Calculated properties

Calculations on LaOCl (P4/nmm) with PBE0 yield a calculated energy gap of 6.4 eV.
With GW (G₀W₀@PBE), we obtain for ordered W₀.₅Mo₀.₅Se₂ (Cc) a calculated energy gap of 1.3 eV. Experiment gives W0.5Mo0.5Se2 (monolayer, P63/mmc) an optical gap of 1.65 eV (monolayer, 12 K, photoluminescence).
With LDA, we obtain for tetragonal SrSi₂ a calculated energy gap of 0.0 eV. In the lab, SrSi2 (SrSi2 type, P4332) shows a band gap of 0.04 eV (thermal gap from carrier density at 180-300 K, Hall carrier density).
With r²SCAN, we obtain for HfGeZrTiO₈ (I4̄) a calculated energy gap of 3.6 eV.
With HSE06@PBE, we obtain for NbTaK₂O₆ (P4/mmm) ((001)-plane biaxial strain: +2%) a calculated energy gap of 3.4 eV. In experiments on unstrained KTa0.5Nb0.5O3 (alloy), the band gap is 3.6 eV.
Calculations on a 2D slab of CuF₂ with HSEsol yield a calculated energy gap of 4.7 eV.
With r²SCAN, we obtain for CdK₂Se₂O₆ (R3̄m) (in the Rb₂CdSe₂O₆ lattice) a calculated energy gap of 4.3 eV. In experiments on unstrained CdK2Se2O6 (R-3m), the band gap is 4.77 eV (powder, UV-vis diffuse reflectance).
With r2SCAN+D3(BJ), we obtain for GaInNSb (R3m) a calculated energy gap of 0.0 eV.
With PBEsol, we obtain for WNb₃O₈ (Cmmm) ((010)-plane biaxial strain: +1%) a calculated energy gap of 0.0 eV.
Calculations on Al₃Pt₂ (P3̄m1) (P = 16 GPa) with LDA yield a calculated energy gap of 0.0 eV.
Calculations on Cd₂Na₅As₃ (I4/mmm) with HSE06 yield a calculated energy gap of 0.6 eV.
With r2SCAN+rVV10, we obtain for NiCdCl₄ (C2/m) (uniaxially strained by +2.4% along [010]) a calculated energy gap of 2.4 eV.
With HSE06@PBE, we obtain for ordered Mg₀.₇₅Cd₀.₂₅Te (P4̄3m) (sheared by +1.12% between the [001] and [110] axes) a calculated energy gap of 2.5 eV. In the lab, Mg0.75Cd0.25Te (alloy, F-43m) shows a band gap of 2.8 eV (film).
With revPBE, we obtain for rock-salt CaO a calculated energy gap of 3.7 eV. Measurements on it find a band gap of 7.0 eV.
Calculations on AlGaIn₂N₄ (Pc) ((001)-plane biaxial strain: -0.8%) with PBE yield a calculated energy gap of 0.8 eV.
With PBEsol, we obtain for Na₂Ge₂Se₅ (Cmcm) (uniaxial ε_[010] = -2.4%, ε⊥ = 0) a calculated energy gap of 1.5 eV.
With LDA, we obtain for CoBN2 (P-6m2) (remark: doubtful: it relaxed to a cell whose proportions differ from the given one's by over 8%) a calculated energy gap of 0.0 eV.
Calculations on PbSn₂Si₅ (P4̄2m) (in the Sn₂GeSi₅ lattice) with LDA yield a calculated energy gap of 0.0 eV.
Calculations on La2CuAl (P4/mmm) (-1.5% uniaxial strain along [001]) with vdW-DF-cx yield a calculated energy gap of 0.0 eV.
With PBE0, we obtain for orthorhombic TiBaO₃ (uniaxially strained by +3% along [010]) a calculated energy gap of 4.5 eV. Measurements on unstrained TiBaO3 (tetragonal, P4mm) find a band gap of 3.3 eV.
Calculations on HfZrSi2O8 (I-4m2) (+1% biaxial strain in the (110) plane, other dimensions held) with PBE yield a calculated energy gap of 4.6 eV.
Calculations on LaBiAl2O6 (P42/mcm) with HSEsol (remark: doubtful: the step to a band edge, which was taken from another method's bands, may not hold here) yield a calculated energy gap of 4.2 eV.
With r2SCAN+D3(BJ), we obtain for ordered InSe₀.₅S₀.₅ (Cm) a calculated energy gap of 0.9 eV.
Calculations on ordered MgSe₀.₇₅Te₀.₂₅ (P3m1) (uniaxial ε_[11̄00] = +1.6%, ε⊥ = 0) with PBEsol yield a calculated energy gap of 1.5 eV.
Calculations on matlockite-type BaFCl with GW (G₀W₀@PBEsol) yield a calculated energy gap of 7.9 eV.
With HSE06, we obtain for TiO₂ (P4₂/nmc) (in the ZrO₂ lattice) a calculated energy gap of 3.1 eV. In the lab, unstrained TiO2 (phase not stated) shows a band gap of 3.05 eV (above 800 K).
Calculations on Zn₂Be₂STe₃ (Cm) with HSE06@PBE yield a calculated energy gap of 2.1 eV.
Calculations on FeCo3S8 (R-3) with LDA yield a calculated energy gap of 0.0 eV.
Calculations on Na₂SO₄-V with LDA yield a calculated energy gap of 5.3 eV.
Calculations on NbTaNa₂O₆ (Fm3̄m) (uniaxially strained by +2% along [110]) with AM05 yield a calculated energy gap of 1.9 eV.
Calculations on B1 LiCl ((110)-plane biaxial strain: +2.4%) with HSE06@PBE yield a calculated energy gap of 7.5 eV. When unstrained LiCl (NaCl structure, Fm-3m) is measured, the band gap is 9.4 eV.
With PBEsol, we obtain for ZnMgSiO₄ (Imma) (uniaxially strained by +1.2% along [010]) a calculated energy gap of 3.0 eV.